Computed values

According to PBE+D3(BJ), TiSnTe$_{4}$ [P3m1] has a volume per atom of 28.3 Å3/atom.
According to r²SCAN, ReO3-type tungsten(VI) oxide has a volume per atom of 13.8 Å3/atom. When WO3 (P21/c) is measured, the volume is 13.24 Å³/atom (diffraction).
At the optB88-vdW level, wurtzite tin carbide shows a volume per atom of 17.0 Å3/atom.
According to r²SCAN, RbKTe3 [Cmc21] has a volume per atom of 40.3 Å3/atom.
At the PBEsol level, In$_{2}$CuSn [C2/m] (at a pressure of 1.5 GPa) shows a volume per atom of 21.3 Å3/atom.
According to LDA, GeSb$_{2}$S$_{4}$ [R3m] (+3% uniaxial deformation along [11$\bar{2}$0]) has a volume per atom of 21.9 Å3/atom.
According to CHGNet 0.3.0 (machine-learned potential), ordered Ba$_{0.5}$Sr$_{0.5}$HfO$_{3}$ [P4/mmm] (at a pressure of 12 GPa) has a volume per atom of 13.6 Å3/atom.
According to PBE+U, KMn$_{2}$F$_{7}$ [Cmmm] has a volume per atom of 14.7 Å3/atom.
According to GFN1-xTB (tight binding), WMo3S4Se4 [P3m1] (remark: doubtful: it relaxed to a cell whose proportions differ from the given one's by over 8%) has a volume per atom of 18.5 Å3/atom.
At the PBE level, IrCo$_{2}$Al [P4/mmm] shows a volume per atom of 12.3 Å3/atom.
According to PET-OMat-S (machine-learned potential), Ti$_{2}$Si$_{3}$C$_{5}$ [P3m1] has a volume per atom of 11.6 Å3/atom.
According to PET-MAD-S 1.6 (machine-learned potential), Sr$_{2}$LaTaAs$_{4}$ [C2/m] (+0.5% uniaxial deformation along [010]) has a volume per atom of 26.4 Å3/atom.
At the PBEsol level, Sn3Ge5 [Pm] shows a volume per atom of 27.1 Å3/atom.
According to SevenNet-l3i5 (machine-learned potential), Ca$_{2}$BiNbO$_{6}$ [P4/mmm] has a volume per atom of 15.2 Å3/atom.
At the PBEsol level, tetragonal BaNi$_{2}$As$_{2}$ [I4/mmm] shows a volume per atom of 19.4 Å3/atom.
According to Stillinger-Weber (force field), ordered Cd$_{0.25}$Hg$_{0.5}$Zn$_{0.25}$Te [Pmm2] has a volume per atom of 32.3 Å3/atom.